{"compound": "α-Ca", "method": "OFR2", "average volume per atom [A^3/atom]": 41.3, "measured": "volume = 43.63 Å³/atom (299 K, diffraction)"}
{"compound": "LaRu2SiAs", "space_group": "I4mm", "method": "HISS", "remark": "without LO-TO splitting", "top zone-centre optical mode [cm^-1]": 382}
{"compound": "rhombohedral ScSbFe2O6", "space_group": "R3", "system": "in the unit cell of ScSbNi2O6", "method": "hybrid DFT (HSE06)", "maximum local spin moment [μ_B]": 3.711}
{"compound": "triclinic Cs3AgF6", "space_group": "P-1", "system": "under 4 GPa pressure", "method": "hybrid DFT (HSE06)", "remark": "doubtful: the cells may be in different spin or electronic states, so their differences needn't come from the stated change", "theoretical min. direct gap [eV]": 2.301}
{"compound": "TaMnIrNi", "space_group": "Pmmm", "method": "DFT (r2SCAN)", "D_calc [g/cc]": 14.71, "average nearest-neighbor distance ⟨dNN⟩ [Å]": 2.665, "a-axis length [Å]": 3.731, "b [Å]": 3.805, "lattice constant c [Å]": 3.871, "mean Ta-site bond distance (CN = 12) [Å]": 2.689}
{"compound": "monoclinic In5GaN2Bi4", "space_group": "C2", "method": "hybrid DFT (HSE06)", "remark": "doubtful", "DOS within ~0.4 eV of EF [states/eV per atom]": 0.329}
{"compound": "rhombohedral VTiCN", "space_group": "R3m", "system": "under 5 GPa pressure", "method": "PBEsol+DMFT", "maximum long-time d-shell magnetic moment in the paramagnetic phase [μ_B]": 0.181, "largest instantaneous d-shell magnetic moment [μ_B]": 1.750, "quasiparticle mass renormalization": 1.249}
{"compound": "tetragonal MgZnSn2As4", "space_group": "I-4", "method": "MS1", "enthalpy of formation [eV/atom]": -0.27}